First-principles data

1. LaAu3B (Pm-3m, #221): HSE06 volume 19 Å³/atom
2. CoPtSi4 (R-3m, #166): r2SCAN+SOC volume 14 Å³/atom
3. Fr2PI3Br2 (Cm): HSE06 volume 49 Å³/atom
4. MgCd3Se4 (C2/m, #12): LDA volume 21 Å³/atom
5. LaNb2Ru3 (P4/mmm, #123), (100) biaxial strain, ε = +0.8%: r2SCAN+SOC volume 18 Å³/atom
6. CaMg2Ag4 (I4/mmm): HSE12s volume 21 Å³/atom
7. MoSi2-type Ti2Pd (I4/mmm), -1.5% uniaxial strain along [100]: PET-OMAD-S (machine-learned potential) volume 16 Å³/atom [measured: unstrained Ti2Pd (I4/mmm): volume 16.00 Å³/atom (diffraction)]
8. NbW4 (I4/mmm, #139): MS-B86bl volume 16 Å³/atom
9. V3Mo3Al2C4 (P-3m1, #164): r²SCAN volume 12 Å³/atom
10. TiAg (P-6m2, #187), m/n superlattice, m = 3, n = 3: PBEsol volume 17 Å³/atom [measured: TiAg (P4/mmm): volume 17.17 Å³/atom (diffraction)]
11. silicon carbide (SiC) (I2_12_12_1, #24): PBEsol volume 11 Å³/atom [measured: SiC (R3m): volume 10.33 Å³/atom (diffraction)]
12. AlGaN2 (Cmmm, #65): r2SCAN+D3(BJ) volume 11 Å³/atom
13. K4IClBr2 (I-4, #82): WC volume 50 Å³/atom
14. Na2MgBrClI2 (Immm, #71): PBEsol volume 30 Å³/atom
15. TaHfMo2P4 (Amm2, #38): AM05 volume 15 Å³/atom
16. Pt2ZnGa2 (P-3m1, #164): WC volume 16 Å³/atom